Simulation summary

hexagonal Na8InHg3Pb4 intermetallic (No. 187), ε_biax = -1.5% in the (0001) plane / GGA-PBE / volume per atom 29.7 Å³ per atom
zinc oxide (ZnO), +1% strain applied along the [11-20] axis / LDA / volume per atom 11.5 Å³ per atom; vs expt.: unstrained ZnO (P63mc): volume = 11.80 Å³/atom (diffraction)
cubic Ni (No. 227) / r²SCAN (remark: doubtful) / magnetization M 0.71 μ_B/atom; vs expt.: Ni (Fm-3m): saturation moment per atom = 0.62 μB (ground state)
tetragonal cadmium fluoride (CdF2) (No. 136), ε_biax = +1.2% in the (001) plane / GGA-PBEsol (remark: doubtful) / direction-averaged hole mass mh (harmonic mean) 2.360 m₀
Ag2TaNbO6 (R-3), on the lattice of Na2TaNbO6 / GGA-PBEsol / mean nearest-neighbour distance 2.061 Å / average Ag-site bond length (3 nearest neighbors) 2.361 Å
monoclinic Hf3NbC2N2 (No. 8), under uniaxial strain of -4.5% in the [001] direction, other dimensions fixed / GGA-PBE / mean nearest-neighbour distance 2.197 Å / minimum distance from Nb to its nearest neighbors 2.156 Å / maximum distance from Nb to its first-shell neighbors 2.312 Å
rocksalt TlBr (No. 225) / PET-MAD-S 1.6 (machine-learned potential) / K0 19 GPa; vs expt.: TlBr (Pm-3m): bulk modulus = 22.4 GPa
PtS2 (P-3m1), +3% uniaxial strain along [1-100] / optB88-vdW / strain energy per atom 8.283 meV atom⁻¹ / uniaxial tensile stress (negative in compression) 4.821 GPa
cubic zinc phosphide (Zn3P2) (No. 206) / r²SCAN / theoretical minimum vertical band gap 0.622 eV; vs expt.: Zn3P2 (tetragonal, P42/nmc): band gap = 1.5 eV (direct)
Ga8PAs6Sb (Pmm2), +2% biaxial strain in the (001) plane / GLLB-SC / electron band mass 0.04 m₀
rocksalt SnS / GGA-PBE / crystal density 5.020 g/cm^3 / mean nearest-neighbour distance 2.921 Å / a 5.843 Å / average Sn-site bond length (6 nearest neighbors) 2.921 Å; vs expt.: a = 5.8 Å (NaCl type, 298 K); SnS (orthorhombic, Pnma): density = 5.22 g/cm³ (298 K)
tetragonal strontium cadmium tungsten sulfide (Sr2CdWS6) (No. 87) / LDA / D(E) averaged from about 0.2 eV below to about 0.2 eV above EF 0.242 states/eV per atom
WSSe, 2D sheet / HSE03 / CBM depth below vacuum 3.57 eV
trigonal scandium gallium aluminum nitride (ScGa2Al3N6) (No. 156) / GGA-PBE / electron band mass 0.26 m₀
monoclinic WGePbO6 (No. 3), at p = 1 GPa / GGA-PBEsol / volume per atom 18.5 Å³ per atom
tetragonal barium zirconium niobium oxide (Ba3ZrNb2O9) (No. 123) / SevenNet-l3i5 (machine-learned potential) / formation enthalpy -2.91 eV per atom